Simulation summary

MgMo5Se8 (F-43m); PET-OMat-S (machine-learned potential) (remark: without LO-TO splitting); highest phonon wavenumber at q = 0 (without LO–TO splitting): 364 cm⁻¹
CH3F2NOS (P-1, triclinic), (100) biaxial strain, ε∥ = +2%, ε⊥ = 0; HSE06+D3; nearest-neighbor distance averaged over all atoms: 1.303 Å; shortest N–neighbor distance in the first coordination shell: 1.447 Å; largest N–ligand distance in the first coordination shell: 1.456 Å
Na2HgSnSSe3 (Cm, monoclinic); PET-OMAD-S (machine-learned potential); minimum optical phonon frequency ω_min at the Γ point (imaginary modes negative): 44.66 cm⁻¹
CaMnSb2 (P4/nmm, tetragonal); PBEsol; volume per atom: 24.0 Å³/atom
GaAl2B2Sb5 (R3m, rhombohedral); MGGAC; computed minimum vertical band gap: 0.174 eV
MgAgAs-type ErNiSb; PBEsol+DMFT; highest long-lived on-site d-electron moment in the paramagnetic (PM) phase: 0.012 Bohr magnetons; maximum instantaneous local moment of a d shell: 0.951 Bohr magnetons
VIr (P4/mmm, tetragonal), fixed VCu cell; r2SCAN; K0: 463 GPa
Eu2MgZnAl6 (C222), +1.5% biaxial strain in the (100) plane; PBEsol; spin polarisation near the Fermi level: 70.74 %; maximum local spin moment: 6.801 Bohr magnetons; energy difference ΔE with respect to the unstrained lattice: 3.877 meV/atom; average in-plane stress (tensile positive): 1.984 GPa
Si2H8N2 (P21/c, monoclinic); HSE06+D3; mean distance d_avg of the 2 nearest atoms from the Si site: 1.488 Å
spinel CuRh2S4 (Fd-3m, cubic); HSE06 (remark: doubtful: the average over energy may be far from the value at the Fermi level itself, and can even change the other way); N(E) within ~0.4 eV of EF: 0.395 states/eV per atom
TiSSe (I212121, orthorhombic); PBEsol (remark: without LO-TO splitting); highest phonon wavenumber at q = 0 (without LO–TO splitting): 420 cm⁻¹
SrAl2O4 (P21), -1.5% biaxial strain in the (010) plane, other dimensions held; r2SCAN; nearest-neighbor distance averaged over all atoms: 1.851 Å; shortest O–neighbor distance in the first coordination shell: 1.731 Å; largest O–ligand distance in the first coordination shell: 1.764 Å
ordered Ag4Al1.5Ga1.5 (Pm, monoclinic), Pm ordering, 42% unlike pairs; PBEsol; E_form: -0.05 eV atom⁻¹
Ta2O5 (C2/m, monoclinic), under 6 GPa pressure; PET-OMAD-S (machine-learned potential); volume per atom: 13.0 Å³/atom; vs experiment: Ta2O5 (Pmmm) at ambient pressure: volume 12.73 Å³/atom (diffraction)
C6H14N4O4Te2 (P-1), at 0.5 GPa; rVV10; volume per atom: 11.2 Å³/atom
Y2Zr2O7 (C2/m); optPBE-vdW; average electron effective mass: 0.52 mₑ